{"formula": "Cd₄S₃Se", "sg": "No. 8", "xc": "r2SCAN meta-GGA", "volume [Å³/atom]": 26}
{"formula": "MgBe5S2Te4", "sg": "P3m1", "case": "+3% uniaxial strain along [0001]", "xc": "r2SCAN+SOC", "volume [Å³/atom]": 22}
{"formula": "GaIr₃YGd", "sg": "No. 160", "case": "under an applied pressure of 8 GPa", "xc": "r2SCAN meta-GGA", "volume [Å³/atom]": 17}
{"formula": "Ga₂Cu₂ScCa", "sg": "No. 164", "xc": "r2SCAN meta-GGA", "volume [Å³/atom]": 18}
{"formula": "TiSi", "sg": "No. 63", "xc": "PET-OMAD-S (machine-learned potential)", "volume [Å³/atom]": 15}
{"formula": "Ni₂Pt₇", "sg": "No. 162", "case": "(11-20) plane strained biaxially by +0.8%", "xc": "HSE12s", "remark": "doubtful", "volume [Å³/atom]": 15}
{"formula": "RhCsRb₂F₆", "sg": "No. 225", "xc": "MS1", "volume [Å³/atom]": 21}
{"formula": "Ti₂ZrSi₆", "sg": "No. 21", "xc": "HSE06 hybrid DFT", "volume [Å³/atom]": 15}
{"formula": "LuAcS₃", "sg": "No. 63", "xc": "HISS", "volume [Å³/atom]": 25}
{"formula": "NiWHf₂", "sg": "No. 123", "xc": "HSEsol", "volume [Å³/atom]": 17}
{"formula": "rock-salt PbTe", "sg": "Fm-3m", "case": "+1.2% uniaxial strain along [111]", "xc": "SG4", "volume [Å³/atom]": 33, "experimental value": "unstrained PbTe (Fm-3m): volume = 33.61 Å³/atom (298 K, diffraction)"}
{"formula": "Al₂LaSi₂", "sg": "No. 164", "case": "(0001) plane strained biaxially by +2%", "xc": "PBEsol+D3", "volume [Å³/atom]": 21}
{"formula": "GaIn₂AlO₆", "sg": "No. 187", "xc": "GGA-PBEsol", "volume [Å³/atom]": 11}
{"formula": "CaCuO2", "sg": "P4/mmm", "xc": "HSE06 hybrid DFT", "volume [Å³/atom]": 12}
{"formula": "CdPb₃STe₃", "sg": "No. 38", "xc": "GGA-PBEsol", "volume [Å³/atom]": 31}
{"formula": "SnCu₅", "sg": "No. 5", "xc": "AM05", "volume [Å³/atom]": 13}